Simulation summary

BeCdGeO<sub>4</sub> [I-4, tetragonal] | MS0 | theoretical energy band gap: 2.96 eV
TiAgAu [I4mm] | HSE06 hybrid DFT | electronic DOS in a window of about ±0.2 eV centered on the Fermi energy: 0.332 states/eV per atom | spin polarization near E<sub>F</sub>: 29.31 % | elastic tensor component C<sub>11</sub>: 127.0 GPa | elastic tensor component C<sub>12</sub>: 128.1 GPa | elastic tensor component C<sub>13</sub>: 79.65 GPa | elastic tensor component C<sub>33</sub>: 197.6 GPa
BeAu<sub>2</sub>GeO<sub>4</sub> [I-4, tetragonal] | DFT (PBEsol) | electronic DOS in a window of about ±0.4 eV centered on the Fermi energy: 0.492 states/eV per atom | maximum phonon frequency at Γ (simulation cell): 770.0 cm-1
CuSn<sub>2</sub>As<sub>3</sub> [Cc, monoclinic] | PET-MAD-S 1.6 (machine-learned potential) | softest optical mode frequency at q = 0 (negative if unstable): 47.17 cm-1
ordered Ge<sub>0.25</sub>Si<sub>0.75</sub> [P3m1, trigonal], pressure: 2 GPa | HSE06 hybrid DFT | theoretical energy band gap: 0.92 eV
Ti4IrZn [P4/mmm] | HSE06 hybrid DFT | softest optical mode frequency at q = 0 (negative if unstable): 115.0 cm-1
MoPt2 [I4/mmm] | DFT-LDA | V/N: 15.0 A^3/atom; vs experimental value: MoPt2 (Immm): volume 14.77 Å³/atom (diffraction)
Pd<sub>6</sub>Ge<sub>2</sub>Si [P-62m, hexagonal] | WC (remark: doubtful: it includes the strain energy of another functional's geometry) | enthalpy of formation: -0.64 eV per atom
BaFeTeO<sub>6</sub> [P312, trigonal] | TASK | maximum site-projected spin moment: 3.713 Bohr magnetons
In<sub>5</sub>N<sub>4</sub> [R-3m, rhombohedral] | r2SCAN meta-GGA | electronic DOS in a window of about ±0.2 eV centered on the Fermi energy: 0.073 states/eV per atom
CsLuCdBr6 [P312] | DFT (PBEsol) | Hill shear modulus: 4.67 GPa | Young's modulus E in the Hill approximation: 12.52 GPa | elastic tensor component C<sub>11</sub>: 24.41 GPa | elastic tensor component C<sub>12</sub>: 12.02 GPa | elastic tensor component C<sub>13</sub>: 9.85 GPa
InGaB<sub>2</sub>P<sub>3</sub>Sb [Cm, monoclinic] | r2SCAN+SOC | theoretical energy band gap: 0.00 eV
Ni<sub>3</sub>InSn<sub>2</sub> [P6/mmm, hexagonal], under biaxial strain of -1.5% in the (0001) plane | DFT-LDA | theoretical energy band gap: 0.00 eV
Sr2AlVO6 [Fm-3m] | DFT (PBEsol) (remark: doubtful) | hole effective mass m<sub>h</sub>* harmonically averaged over directions: 1.088 m₀
IrPt [Pmma] | MACE-MPA-0 (machine-learned potential) | enthalpy of formation: 0.17 eV per atom
Sc<sub>2</sub>SbBi [P6<sub>3</sub>/mmc, hexagonal] | r2SCAN meta-GGA | V/N: 26.5 A^3/atom
MoHgInF<sub>6</sub> [P312, trigonal], lattice fixed to that of MoZnInF<sub>6</sub> | DFT (PBEsol) (remark: without LO-TO splitting) | highest Γ-point phonon frequency: 456 cm-1
K2TiWN4 [I-4] | HSE06 hybrid DFT | theoretical energy band gap: 2.96 eV
scheelite-type ScVO4 [I41/a] | DFT (PBEsol) | ρ<sub>calc</sub>: 4.303 g/cm³ | average nearest-neighbor distance ⟨d<sub>NN</sub>⟩: 1.803 Å | a: 4.836 Å | c-axis length: 10.55 Å | mean bond length between the Sc site and its 8 nearest neighbours: 2.214 Å; vs experimental value: ScVO4 (I41/amd): density 3600 kg/m³
AgMnO2 [C2/m] | MS-PBEl (remark: not the ground state) | maximum site-projected spin moment: 3.710 Bohr magnetons
Si<sub>3</sub>Ge<sub>2</sub>Sn [I-4m2, tetragonal], -2.4% uniaxial strain parallel to [001] | revM06 | theoretical energy band gap: 1.72 eV
Y2CuAl [P4/mmm] | HSE06 hybrid DFT | enthalpy of formation: -0.39 eV per atom
W<sub>4</sub>Nb<sub>7</sub>Mo [I4/mmm, tetragonal] | r2SCAN meta-GGA | V/N: 17.0 A^3/atom
CdMgZnSSe<sub>2</sub> [Cc, monoclinic], +0.75% uniaxial strain parallel to [010] | r2SCAN meta-GGA | longest Zn–neighbour distance in the first coordination sphere: 2.472 Å | mean transverse strain ε<sub>trans</sub>: -0.255 %
MgInBr<sub>2</sub>Cl [P4/mmm, tetragonal], +3% uniaxial strain parallel to [110] | r2SCAN meta-GGA | strain energy E<sub>s</sub>: 2.970 meV per atom | uniaxial stress (+ tensile, − compressive): 1.129 GPa
LiYPdSn [F-43m, cubic] | DFT (PBEsol) (remark: doubtful) | ε<sub>∞</sub> (isotropic average): 21.00 | mean long-wavelength refractive index: 4.583
CuAl3As2Se2 [P-4m2] | r2SCAN meta-GGA (remark: without LO-TO splitting) | highest Γ-point phonon frequency: 404 cm-1
Sc<sub>2</sub>ZnSnO<sub>6</sub> [R3, rhombohedral] | G0W0+BSE | n at 589 nm including e–h interaction: 2.113
TiAg<sub>5</sub> [P-62m, hexagonal] | SOGGA11 | electronic DOS in a window of about ±0.2 eV centered on the Fermi energy: 0.834 states/eV per atom
Mg<sub>2</sub>Cd<sub>3</sub>HgTe<sub>6</sub> [P3m1, trigonal] | DFT (PBEsol) | softest optical mode frequency at q = 0 (negative if unstable): 15.96 cm-1 | average κ<sub>L</sub> at 300 K: 2.333 W/m-K | average κ<sub>L</sub> at 300 K (isotopically pure): 2.365 W/m-K
Ir<sub>2</sub>NiAg<sub>2</sub> [R-3m, rhombohedral] | DFT (PBEsol) | elastic tensor component C<sub>13</sub>: 123.7 GPa | elastic tensor component C<sub>33</sub>: 330.2 GPa | elastic tensor component C<sub>44</sub>: 62.42 GPa | maximum site-projected spin moment: 0.236 Bohr magnetons | ν<sub>VRH</sub>: 0.313 | polycrystalline longitudinal elastic wave velocity v<sub>l</sub>: 4.725 km s⁻¹
ordered In<sub>0.5</sub>Al<sub>0.5</sub>Zr<sub>3</sub> [P4/mmm, tetragonal] | r2SCAN meta-GGA | resistivity ρ at 300 K: 43.5 uOhm cm